First-principles data

| Formula | Symmetry | Functional | Result | experimental value |
|---|---|---|---|---|
| LuCsS<sub>2</sub> | P6<sub>3</sub>/mmc | a calculation of effective masses (r2SCAN on HSE06's structure, without spin-orbit coupling) | minimum eigenvalue of the hole effective-mass tensor 0.91 m₀; maximum eigenvalue of the hole effective-mass tensor 3.83 m₀; energy separation to the next band at the valence band maximum 0.00 eV; minimum interband spacing to the next-higher band over near-edge electron states 0.36 eV; minimum splitting between the top two valence bands near the VBM 0.00 eV; average effective mass of the heavier carrier (r2SCAN) 1.23 m₀ | - |
| CdLi<sub>2</sub>GeO<sub>4</sub> | Pmn2<sub>1</sub> | Boltzmann equation in r2SCAN | lattice thermal conductivity (κ<sub>xx</sub> + κ<sub>yy</sub> + κ<sub>zz</sub>)/3 at 300 K (r2SCAN, BTE) 7.05 W m-1 K-1 | - |
| rhombohedral antimony triiodide | R-3 | r2SCAN+rVV10 | frequency of the lowest Γ-point optical mode 37 cm-1; wavenumber of the highest vibrational mode at the Brillouin zone center with TO–LO splitting 179 cm-1; smallest principal static dielectric constant 6.48 | - |
| Na<sub>3</sub>H<sub>3</sub>O<sub>2</sub> | C2 | r²SCAN | magnetization M 0.00 μB/atom | - |
| AuAgCs<sub>3</sub>I<sub>5</sub> | Cc | HSE06 | calculated band gap 3.04 eV | - |
| Ni7Ga9 | P-3m1 | a learned potential, Reuss's bound at 300 K, on a structure that the potential relaxed and DFT didn't | Reuss-averaged bulk modulus B<sub>R</sub> at 300 K (ML potential) 134.6 GPa | - |
| HfBaN<sub>2</sub> | P4/nmm | HSE06 | calculated lowest direct bandgap 2.36 eV; density 7.99 g/cm^3; energy relative to competing phases -114 meV/atom | smallest direct gap = 2.18 eV (298 K, diffuse reflectance) |
| Zn<sub>2</sub>PoO<sub>3</sub>Cl<sub>2</sub> | Pnma | HSE06 | calculated lowest direct bandgap 4.32 eV; calculated fundamental gap including spin–orbit effects 3.89 eV | - |
| Li<sub>2</sub>WO<sub>6</sub>Te | P31c | r2SCAN+rVV10 | magnetization M 0.00 μB/atom | - |
| thallium tin trichloride | Cmc2<sub>1</sub> | HSE06 | calculated lowest direct bandgap 3.20 eV; calculated fundamental gap including spin–orbit effects 2.85 eV | - |
| RhAsS | Pca21 | r2SCAN+rVV10 | magnetization M 0.00 μB/atom | - |
| BiThTe | P4/nmm | GGA-PBEsol | intrinsic (phonon-limited) resistivity along the easy transport direction at 300 K 11.14 μΩ cm; resistivity anisotropy ρ<sub>max</sub>/ρ<sub>min</sub> 14.25; electron-phonon resistivity at 77 K in the Ziman approximation 3.46 μΩ cm; phonon-limited (1/ρ)(dρ/dT) at T = 300 K 0.34 % per K; electron mean free time in the Drude model at 300 K 15.6 fs; plasma frequency (PBEsol) 4.41 eV | - |
| ZnScSi | P-6m2 | r2SCAN+rVV10, for the best-conducting or the mean polarisation | threshold energy for interband transitions to give ε″ = 1 (most conductive or averaged polarisation) 0.43 eV; first plasmon energy E<sub>p</sub> (best-conducting or mean polarisation) 15.41 eV | - |
| TlIn3Te2 | P3m1 | linear response in PBEsol | EPC constant λ 0.68 | - |
| Cu<sub>3</sub>K<sub>3</sub>N<sub>2</sub> | R-3m | r2SCAN+rVV10 | E<sub>f</sub> -0.02 eV atom⁻¹ | - |
| Pd<sub>2</sub>B | Pnnm | r²SCAN | E<sub>f</sub> -0.28 eV atom⁻¹ | - |